Crystal; Symmetry; System; measured; Functional; Remark; Result
NaIn3Sb2Te2; P-4m2; -; -; DFT-PBEsol; -; "stiffness matrix element C44 5.18 GPa; Poisson's ratio (Voigt–Reuss–Hill average) 0.371; polycrystalline longitudinal sound velocity 2.916 km s⁻¹; aggregate shear-wave velocity VS 1.322 km s⁻¹; θD from elastic constants 133.9 K"
SbAs; Pmma; 33% unlike-species pairs, Pmma ordering; -; PBEsol+D3(BJ); doubtful: it includes the strain energy of another functional's geometry; total energy with respect to the Imm2-ordered phase 86.81 meV atom⁻¹
L12 USn3; -; -; band gap = 0 eV (a metal, no gap); hybrid DFT (HSE06); not the ground state; calculated Eg 0.00 eV
yttrium manganese gallium boride Y2Mn2Ga2B; C2/m; +1% equibiaxial strain in (100), other strain components zero; -; HISS; doubtful: it relaxed to a cell whose proportions differ from the given one's by over 8%; "DOS near EF (about ±0.2 eV) 0.249 states/eV per atom; energy difference ΔE with respect to the unstrained lattice 2.416 meV atom⁻¹; avg. in-plane stress (+ = tension) 2.334 GPa"
ordered In0.5Ga0.5N; P-3m1; -; -; PET-OMat-S (machine-learned potential); -; cell volume per atom 13.5 Å³/atom
RuCo3Ni4Ge4; P3m1; -; -; PET-OMat-S (machine-learned potential); -; cell volume per atom 12.1 Å³/atom
TlHF2; R-3m; -; -; SevenNet-0 (machine-learned potential); -; cell volume per atom 20.0 Å³/atom
Ga3AlNBi3; Pmm2; -; -; DFT (r2SCAN); -; E_form 0.11 eV/atom
C6H6In2F2O4; P-1; -; -; HSE06+BSE; -; "Eb^exc of the direct-exciton ground state 1.171 eV; energy of the lowest optically active exciton 3.321 eV; index of refraction n at a wavelength of 589 nm accounting for electron-hole attraction 1.927"
Pd8SbP2; C2/m; -; -; PET-MAD-S 1.6 (machine-learned potential); without LO-TO splitting; ω_max(Γ) 334 cm^-1
C4H5N3O2; P1; +1% uniaxial strain along [010]; -; DFT (r2SCAN); doubtful; electron effective mass 2.89 m_e
TePCl; P3m1; -; -; HSE06+D3; -; calculated Eg 1.66 eV
barium bismuth oxide Ba3Bi4O9; R32; -; -; MACE-MPA-0 (machine-learned potential); without LO-TO splitting; ω_max(Γ) 618 cm^-1
W2MoS4Te2; Cm; -; -; r²SCAN+D3(BJ); -; calculated smallest valence-to-conduction band gap at the same k-point 1.422 eV
dysprosium indium selenide DyInSe2; R-3m; -; -; DFT-PBEsol; -; cell volume per atom 26.9 Å³/atom
ordered W0.5Mo0.5O3; -; 2D sheet; -; hybrid DFT (HSE06); doubtful; IP 9.97 eV